Simulation summary

Task: estimate the DFT-PBEsol result for Ag5 Au1 Zn6 (010) [Cmmm] (13.1 Å film).
Answer: electron work function 4.7 eV

Task: estimate the BEEF-vdW result for a neutral hydrogen interstitial (H_{i}) in Hf2 N1 [Pnnm] (24-atom cell, N-rich) (remark: doubtful: it includes the strain energy of another functional's geometry).
Answer: E_form -0.3 eV

Task: estimate the DFT (LDA) result for a neutral Rb vacancy in Rb2PdCl3I [Amm2] (28-atom cell).
Answer: net spin magnetization integrated over the cell 1 μB and highest spin moment of any atom 0.294 μB

Q: What does hybrid DFT (HSE06) give for the (110) surface of InSn [I41/amd] (6.9 Å film) (remark: doubtful: it includes the strain energy of another functional's geometry)?
A: The γ_surf is 0.3 J m⁻².

Q: What does PET-MAD-S 1.6 (machine-learned potential) give for Hf1 Pd2 Pt1 (001) [Cmcm] (9.2 Å film)?
A: The γ_surf is 1.8 J m⁻².

Task: estimate the DFT (r2SCAN) result for Br4 K2 Te1 [I4/mmm].
Answer: bulk modulus B 12 GPa

Q: What does r²SCAN+rVV10 give for Co1 O6 Re1 Sr2 (010) [P2_1/c] (5.5 Å film) (remark: not the ground state)?
A: The net magnetization is 0.4 μB per atom.

Q: What does DFT-PBEsol give for a neutral tin vacancy (VSn) in Ir2 Sn1 U2 [P4/mbm] (30-atom cell, from the pure elements)?
A: The E_form is 2.9 eV.

Q: What does hybrid DFT (HSE06) give for neutral antisite selenium on the sulfur sublattice (SeS) (site 1 of 9) in a sheet of ordered W0.4Mo0.6S1.8Se0.2 (30-atom cell) (remark: doubtful)?
A: The E_vac − E_CBM is 3.8 eV.

Task: estimate the DFT (r2SCAN) result for Ta2 Ti1 W3 [P4/mmm].
Answer: a-axis length 3.217 angstrom and c-axis lattice parameter 9.579 angstrom

Task: estimate the rev-vdW-DF2 result for Ge1 Mn1 Zr1 (010) [Pnma] (7.4 Å film) (remark: doubtful: it includes the strain energy of another functional's geometry).
Answer: γ_surf 2.2 J m⁻²

Task: estimate the DFT (r2SCAN) result for 9R Cu.
Answer: average volume per atom 11 Å³/atom
Experiment gives Cu (Fm-3m) a volume of 11.81 Å³/atom (diffraction).